First-principles data

crystal  space group  system  theory  result  experiment
Co2PdNi  R-3m, No. 166  under biaxial strain of -3% in the (0001) plane, other dimensions fixed  PBEsol  N(E) within ~0.2 eV of E_F 1.104 states/eV per atom; spin polarization near E_F -60.45 %; largest on-site spin moment 1.701 Bohr magnetons; strain energy per atom 40.27 meV atom⁻¹; mean in-plane normal stress in the tension-positive convention -20.30 GPa  -
Fe3GeO5  Pmn21  -  PBE+U  net magnetization 0.00 μB per atom  -
Se  P3121, No. 152  -2.25% isotropic strain within the (0001) plane  PBE+D3(BJ)  strain energy per atom 2.585 meV atom⁻¹; mean in-plane normal stress in the tension-positive convention -0.797 GPa  -
TiSi3O8  P3  at 1.5 GPa  LAK  conduction-band effective mass 4.11 m_0  -
orthorhombic NaBF4  -  +0.5% isotropic strain within the (100) plane  RPBE  mean atomic volume 13.4 A^3/atom  unstrained NaBF4 (Cmcm): volume 12.11 Å³/atom (diffraction)
Pb2ZrSnO6  P4mm, No. 99  P4mm ordering, 33% unlike pairs  HSE06  computed E_g 3.38 eV  -
Ga4PAs3  P-43m, No. 215  -  r2SCAN  ΔH_f -0.47 eV per atom  -
W3MoS4Se4  Pm, No. 6  -  GFN1-xTB (tight binding)  conduction-band effective mass 0.89 m_0  -
MnFe2Si  Fm-3m, No. 225  -  SevenNet-l3i5 (machine-learned potential)  lowest ω_opt(Γ) (< 0 if imaginary) 158.3 1/cm  -
SnSb2O6  R3, No. 146  R3 ordering, 35% unlike pairs  PBEsol  density 5.279 g cm⁻³; ⟨d_NN⟩ 2.025 Å; a-axis lattice constant 5.565 Å; unit-cell parameter c 32.24 Å  -
MoN  I4/mmm, No. 139  -  PBE+D3(BJ)  mean atomic volume 11.5 A^3/atom  MoN (P63mc): volume 10.01 Å³/atom (diffraction)
Ga3Al2P2Sb3  Cm, No. 8  -  PBEsol  ΔH_f -0.22 eV per atom  -